Computed values

Crystal & Symmetry & System & experimental value & Theory & Remark & Result \\
\hline
La$_{3}$Si$_{2}$ & P4/mbm & at 4 gigapascals & - & SevenNet-l3i5 (machine-learned potential) & - & volume 26.3 Å³ per atom \\
CoPdNi2Si8 & Cm & at 3 GPa & - & WC & - & D(E) averaged from about 0.4 eV below to about 0.4 eV above E$_{F}$ 0.209 states/eV per atom \\
Li$_{7}$TaO$_{6}$ & R3 & biaxially strained by +1.5% in the (0001) plane & - & r2SCAN & - & harmonic average of the effective mass of holes over crystal directions 1.214 m₀ \\
ZrCl$_{4}$ & P2/c & - & - & HSE06@PBE & - & computed direct gap E$_{g}$,dir 5.206 eV \\
TaMoS$_{3}$Se & P3m1 & - & - & PBE+D3(BJ) & - & volume 18.6 Å³ per atom \\
rock salt NaF & Fm$\bar{3}$m & +2% equibiaxial strain in (001), other strain components zero & - & r2SCAN & doubtful & strain energy per atom 2.953 meV atom⁻¹ \\
Cu$_{2}$InGaO$_{4}$ & P$\bar{3}$m1 & under uniaxial strain of +0.5% in the [0001] direction & - & HSE06+D3(BJ) & - & computed energy gap 1.84 eV \\
WRe & Cmmm & - & - & PBE & - & mass per unit volume 19.75 g/cc; mean distance to the closest neighbouring atom 2.715 Å; unit-cell edge length a 3.142 Å; length of lattice vector b 4.472 Å; unit cell dimension c 4.430 Å; ⟨d$_{NN}$⟩ (Re site, 8-fold coordination) 2.724 Å \\
Pt$_{3}$SSe$_{5}$ & P3m1 & - & - & optB88-vdW & - & formation enthalpy -0.39 eV atom⁻¹ \\
In2Si2O7 & Fd-3m & - & In2Si2O7 (C2/m): volume = 11.89 Å³/atom (300 K, diffraction) & r2SCAN & - & volume 9.5 Å³ per atom \\
TiMnGe & Ima2 & - & - & PBE & - & largest atomic spin magnetic moment 2.200 μB \\
Cu3Au-type VPt$_{3}$ & - & - & - & PBE & without LO-TO splitting & maximum zone-center phonon frequency (no LO-TO splitting) 181 1/cm \\
SrPbTi$_{2}$O$_{6}$ & P4/mmm & - & - & LDA & doubtful: it includes the strain energy of another functional's geometry & formation enthalpy -3.20 eV atom⁻¹ \\
TiMoSi & P$\bar{6}$2m & lattice fixed to that of TiCoSi & - & LDA & - & D(E) averaged from about 0.2 eV below to about 0.2 eV above E$_{F}$ 0.876 states/eV per atom \\
BiSbSe3 & - & sheet, +1.5% biaxial strain in its plane & - & PBEsol & - & valence band maximum below the vacuum level 5.77 eV \\
Sn$_{3}$Ge$_{2}$Si & Cm & under uniaxial strain of -1.2% in the [100] direction & - & r2SCAN & - & volume 27.9 Å³ per atom \\